Task: estimate the r2SCAN+D3(BJ)-ATM result for Cs2CaZn2S4 (space group C2/m).
Answer: volume 26.2 Å³/atom

Task: estimate the AM05 result for Mg3S2Te (space group #186).
Answer: volume 26.6 Å³/atom

Task: estimate the r2SCAN meta-GGA result for K2Ga2As3 (space group #14) (+0.75% uniaxial strain parallel to [100]).
Answer: volume 26.3 Å³/atom
Experimentally, unstrained K2Ga2As3 (P21/c) has a volume of 25.95 Å³/atom (diffraction).

Q: What does HSEsol give for V6WSi (space group #200)?
A: The volume is 13.0 Å³/atom.

Task: estimate the PET-OMAD-S (machine-learned potential) result for Ta2Ti3Si4 (space group #14).
Answer: volume 14.7 Å³/atom

Task: estimate the HSE06 hybrid DFT result for Al2Si2S5O (space group #8).
Answer: volume 17.5 Å³/atom

Q: What does MACE-MPA-0+D3(BJ) (machine-learned potential) give for YBO2Se (space group Cmc21) (+1.2% uniaxial strain along [010])?
A: The volume is 19.2 Å³/atom.

Q: What does HSE06+D3 give for Al2NP (space group #51)?
A: The volume is 14.1 Å³/atom.